First-principles data

Within PBEsol, a neutral vacant As site (site 4 of 5) in Ga2In3As5 (gallium indium arsenide) (Cm) (40-atom cell) (remark: doubtful) is found to have a M_tot per cell of 0.316 Bohr magnetons and a largest local spin magnetic moment μ_spin of 0.017 Bohr magnetons.

A sheet of AlBN2 was studied in r²SCAN, where its computed band-gap energy equals 3.90 eV.

Within PBEsol, the (010) surface of Co-Pt-Ni compound CoPtNi (Imm2) (8.9 Å film) is found to have a vacuum work function of 5.04 eV.

Within PBEsol, Cl substituting for Te (site 1 of 2) in Mg3STe2 (P3m1) (1 in 8) is found to have an a-axis length of 4.323 angstrom, a lattice constant c of 10.75 angstrom, a doped-site bond distance d_avg, averaged over the 4 nearest neighbours of 2.674 angstrom and a relative change in mean atomic volume of -1.524 %.

SnGeSi (P3m1) was studied in PBEsol, where its density of states within about 0.4 eV of the Fermi energy equals 0.107 states/eV per atom.

The (010) surface of titanium monosilicide (Cmmm) (6.2 Å film) was studied in r2SCAN+rVV10, where its density of states within about 0.2 eV of the Fermi energy equals 0.702 states/eV per atom.

Within r2SCAN+rVV10, PtNi2CuAl6 (P3m1) (remark: doubtful: it includes the strain energy of another functional's geometry) is found to have a formation enthalpy of -0.64 eV/atom.

A neutral Al-on-P antisite (site 1 of 2) in Ga2Al2P3As (Pmm2) (32-atom cell, from the pure elements) was studied in PBE, where its formation energy E_f equals 3.53 eV.

Within SevenNet-0 (machine-learned potential), the (100) surface of MnP-type nickel monosilicide (Pnma) (5.1 Å film) is found to have a γ_surf of 1.67 J m⁻².

The (110) surface of lead telluride (Fm-3m) (4.5 Å film) was studied in r2SCAN+rVV10, where its IP equals 4.88 eV. In the lab, PbTe (Fm-3m) shows an ionisation energy of 5 eV (photoemission threshold).

Within PBEsol, diamond cubic Si (Fd-3m) is found to have a cell volume per atom of 20.1 Å³/atom. When it is measured, the volume is 20.02 Å³/atom (diffraction).

the Au-Cu compound AuCu4 (R-3m) was studied in r2SCAN+rVV10, where its computed band-gap energy equals 0.00 eV.

Within LDA, low quartz (silica) is found to have a cell volume per atom of 11.5 Å³/atom. As measured, SiO2 (P3221) has a volume of 12.58 Å³/atom (diffraction).

A substitutional Zr dopant in lithium (Im-3m) (1 in 54) was studied in PBEsol, where its energy of substitution equals 1.98 eV.

A sheet of BiSbTe3 (P2/m) (1 layer) was studied in PBE+D3(BJ), where its IP equals 5.10 eV.

Within SevenNet-0 (machine-learned potential), the (101) surface of LuBa2Cu3O6 (lutetium barium copper oxide) (P4/mmm) (10.9 Å film) is found to have a γ_surf of 0.75 J m⁻².

A neutral Ge-on-Sn antisite in Si2GeSn (R3m) (52-atom cell, from the pure elements) was studied in LDA (remark: doubtful: it includes the strain energy of another functional's geometry), where its formation energy E_f equals -0.04 eV.

CsRbSnIBr5 (Imm2) was studied in PET-OMAD-S (machine-learned potential), where its formation enthalpy equals -1.31 eV/atom.

Within HSE06, an atomically thin sheet of Pb2SeS (remark: doubtful) is found to have a conduction band minimum below the vacuum level of 4.50 eV.

Zr2GeSi3 (C2) was studied in r²SCAN, where its computed band-gap energy equals 0.00 eV.

Within PBE+D3(BJ), rock-salt rubidium fluoride (Fm-3m) (remark: doubtful: it includes the strain energy of another functional's geometry) is found to have a formation enthalpy of -2.74 eV/atom. Experiment gives RbF (Fm-3m) a formation enthalpy of -558 kJ/mol, or -2.89 eV/atom (298 K, thermochemical tables).

Within RPBE, the Ru-Ir compound Ru2Ir (Immm) is found to have a density of states within about 0.2 eV of the Fermi energy of 1.014 states/eV per atom and a ⟨v_F⟩ of 5.623 10⁵ m/s.

A neutral N vacancy (next to 1 Si) in ZnSiN2 (P3m1) (under -0.75% of biaxial strain in the (0001) plane (on the ordered crystal's own axes), 36-atom cell) was studied in PBEsol, where its M_tot per cell equals 0.999 Bohr magnetons and its largest local spin magnetic moment μ_spin equals 0.145 Bohr magnetons.

Within SCAN, the (111) surface of calcium chloride (Fm-3m) (15.3 Å film) is found to have an IP of 7.69 eV.